Crystal & Space group & System & Method & Mean atomic volume [Å³ per atom] & expt. \\
\hline
KLaTi2O6 & Amm2 & +0.5% biaxial strain in the (001) plane & PW91 & 12.3 & - \\
In3Al3N5P & P3m1 & -0.75% biaxial strain in the (0001) plane & r2SCAN & 14.3 & - \\
FePdNi2 & R3m & - & EAM (force field) & 12.2 & - \\
antiperovskite Fe3RhN & Pm-3m & - & PBEsol & 10.8 & - \\
Fe3Mn6GeSi2 & P-3m1 & - & PBEsol & 10.8 & - \\
monoclinic GaAlO3 & - & +1.2% biaxial strain in the (010) plane & PBE & 10.6 & - \\
HfSiO4 & F-43m & -0.75% biaxial strain in the (001) plane & PBE & 23.3 & unstrained HfSiO4 (I41/amd): volume 10.73 Å³/atom (diffraction) \\
WIr3O8 & C2/m & - & PBEsol & 10.8 & - \\